At the HSE06@PBE level, monoclinic ordered W0.5Mo0.5S2 (Pm, no. 6) (+2.25% (001) biaxial strain) shows a calculated smallest direct gap of 2.080 eV. When unstrained W0.5Mo0.5S2 (alloy, P63/mmc) is measured, the smallest direct gap is 1.92 eV (80 K, reflectance).
At the HSE06 level, trigonal SrCdZnAs2 (P3m1, no. 156) (+1% (0001) biaxial strain) shows a calculated smallest direct gap of 0.867 eV.